DFT results

hexagonal I7SeTa3 (space group P6_3mc, no. 186), under 4 GPa by PET-MAD-S 1.6+D3(BJ) (machine-learned potential) -> volume 27.9 Å³ per atom
CaCu5-type SrCu5 (space group P6/mmm), +4.5% biaxial strain in the (0001) plane by PBE -> volume 17.2 Å³ per atom; vs experimental value: unstrained SrCu5 (P6/mmm): volume 16.21 Å³/atom (diffraction)
orthorhombic TaTi (space group Cmmm, no. 65), biaxial ε_∥ = +1%, (010) plane by PET-OMAD-S (machine-learned potential) -> volume 17.1 Å³ per atom
rhombohedral ordered Ga0.875Al0.125Sb0.25As0.75 (space group R3, no. 146) by PBEsol -> volume 22.1 Å³ per atom
tetragonal HfSiTe (space group P4/nmm, no. 129) by PBE+D3(BJ) -> volume 20.7 Å³ per atom; vs experimental value: volume 21.84 Å³/atom (diffraction)
orthorhombic O6TiZr2 (space group Immm, no. 71), under 5 GPa by LDA -> volume 9.9 Å³ per atom
orthorhombic BiF2N2V (space group Cmmm, no. 65) by MACE-MPA-0 (machine-learned potential) -> volume 14.6 Å³ per atom
orthorhombic ordered Sn0.5Ge0.25Si0.25O2 (space group Cmmm, no. 65), biaxial ε_∥ = +1.5%, (001) plane by PBE -> volume 10.9 Å³ per atom
CuAu-ordered Ga0.5Al0.5N, biaxial ε_∥ = +1%, (001) plane by vdW-DF -> volume 11.7 Å³ per atom
hexagonal ordered W0.5Mo0.5Se2 (space group P-6m2, no. 187) by MACE-MPA-0+D3(BJ) (machine-learned potential) -> volume 20.5 Å³ per atom
MgO (space group Fm-3m), +1.5% uniaxial strain along [110] by PW91 -> volume 9.9 Å³ per atom; vs experimental value: unstrained MgO (Fm-3m): volume 9.35 Å³/atom (300 K, diffraction)
GaP (space group P-6m2) by SevenNet-l3i5 (machine-learned potential) -> volume 17.3 Å³ per atom; vs experimental value: GaP (F-43m): volume 20.24 Å³/atom (diffraction)
Ca6TiO8 (space group Fm-3m) by SevenNet-0 (machine-learned potential) -> volume 14.3 Å³ per atom
LuB6 (space group Pm-3m) by r2SCAN+rVV10 -> volume 9.6 Å³ per atom
L10 AuCu by EAM (force field) (remark: doubtful: it relaxed to a cell whose proportions differ from the given one's by over 8%) -> volume 14.1 Å³ per atom; vs experimental value: volume 14.39 Å³/atom (diffraction)
rhombohedral N7Sc5Y2 (space group R-3m, no. 166) by PET-OMAD-S (machine-learned potential) -> volume 12.0 Å³ per atom
tetragonal ordered SrHf0.5Ti0.5O3 (space group P4/mmm, no. 123), under 12 GPa by PBEsol -> volume 12.1 Å³ per atom
brizziite (NaO3Sb), biaxial ε_∥ = +0.5%, (0001) plane by r2SCAN -> volume 13.0 Å³ per atom; vs experimental value: unstrained NaO3Sb (R-3): volume 12.92 Å³/atom (diffraction)
Pb2HfSnO6 (space group P4mm), P4mm order with 67% unlike pairs by rev-vdW-DF2 -> volume 14.3 Å³ per atom
SiSn (space group P-3m1) by GFN1-xTB (tight binding) -> volume 26.3 Å³ per atom
tetragonal CoGa5Hf (space group P4/mmm, no. 123), biaxial ε_∥ = -0.5%, (001) plane by PBE -> volume 16.2 Å³ per atom
monoclinic As2Ni (space group C2/c, no. 15) by PBEsol -> volume 17.1 Å³ per atom; vs experimental value: As2Ni (Pnnm): volume 16.29 Å³/atom (diffraction)
tetragonal Al2LaLuO6 (space group P4/nbm, no. 125) by PBEsol -> volume 10.3 Å³ per atom
rhombohedral O6Pb2RuZr (space group R3m, no. 160) by PBE -> volume 13.7 Å³ per atom